Calculated properties

Task: estimate the GGA-PBEsol result for rock-salt scandium monoselenide (Fm3̄m).
Answer: volume 19.7 Å³ per atom
As measured, it has a volume of 20.09 Å³/atom (diffraction).

Q: What does EAM (force field) give for Ta₂Pd (I4/mmm) (remark: doubtful: it relaxed to a cell whose proportions differ from the given one's by over 8%)?
A: The volume is 16.9 Å³ per atom.

Task: estimate the r²SCAN result for Pt₂AgAu (P2/m) (ε_biax = +1% in the (001) plane).
Answer: volume 16.3 Å³ per atom

Task: estimate the HISS result for Hf₂SiGe (Pmn2₁).
Answer: volume 17.4 Å³ per atom

Task: estimate the PET-OMAD-S (machine-learned potential) result for Zn₂Si₂P₃As (C2).
Answer: volume 19.3 Å³ per atom

Q: What does MACE-MPA-0 (machine-learned potential) give for Hf2NbRh6Zn3 (Immm)?
A: The volume is 15.2 Å³ per atom.

Task: estimate the HSE result for Na2Al2Se3S (P1).
Answer: volume 25.3 Å³ per atom

Q: What does DFT-LDA give for CaGe₃S₄ (Pm) (ε_biax = -1.2% in the (010) plane) (remark: doubtful: the cells may differ in a second way, such as a distortion that only some of them made, so their differences needn't come from the stated change)?
A: The volume is 19.2 Å³ per atom.

Q: What does PET-OMat-S (machine-learned potential) give for Hf₂MoSb (P4/mmm)?
A: The volume is 20.0 Å³ per atom.

Q: What does r²SCAN give for CsRbNa₂ZrTiO₆ (Amm2)?
A: The volume is 16.3 Å³ per atom.

Q: What does HSE give for LiCaScF₆ (P6̄)?
A: The volume is 10.8 Å³ per atom.

Q: What does GGA-PBEsol give for KSePTe (Cc)?
A: The volume is 35.7 Å³ per atom.

Q: What does r2SCAN+rVV10 give for YTiSi (P4/nmm)?
A: The volume is 20.4 Å³ per atom.

Q: What does GGA-PBEsol give for cubic perovskite cesium tantalate?
A: The volume is 13.7 Å³ per atom.

Q: What does GGA-PBEsol give for LaCuO₂ (P6₃/mmc) (ε_biax = +0.5% in the (0001) plane)?
A: The volume is 17.8 Å³ per atom.
Experimentally, unstrained LaCuO2 (R-3m) has a volume of 18.10 Å³/atom (diffraction).

Q: What does rSCAN give for NbTiCN (R3m) (at 7.5 GPa)?
A: The volume is 10.2 Å³ per atom.

Task: estimate the r²SCAN result for Al₃Pt (Pm3̄m).
Answer: volume 14.8 Å³ per atom

Task: estimate the r²SCAN result for sodium hexafluorostannate (P3̄1m).
Answer: volume 13.5 Å³ per atom

Task: estimate the GGA-PBEsol result for Ti₂FeCoAl₈ (I4/mmm).
Answer: volume 14.2 Å³ per atom

Task: estimate the HSE result for Ca₂AuCuP₂ (P6̄m2) (ε_biax = +0.5% in the (101̄0) plane).
Answer: volume 20.0 Å³ per atom

Q: What does MS-B86bl give for aluminum nitride (F4̄3m)?
A: The volume is 10.6 Å³ per atom.
When AlN (P63mc) is measured, the volume is 10.43 Å³/atom (diffraction).

Q: What does BLYP give for lithium bromide (P4₂/mnm)?
A: The volume is 27.9 Å³ per atom.
When LiBr (Fm-3m) is measured, the volume is 20.81 Å³/atom (diffraction).

Task: estimate the DFT-LDA result for Ta₂NbW₃C₃ (P3m1).
Answer: volume 12.7 Å³ per atom

Q: What does GGA-PBEsol give for Cd2SeTe (I-42d)?
A: The volume is 31.0 Å³ per atom.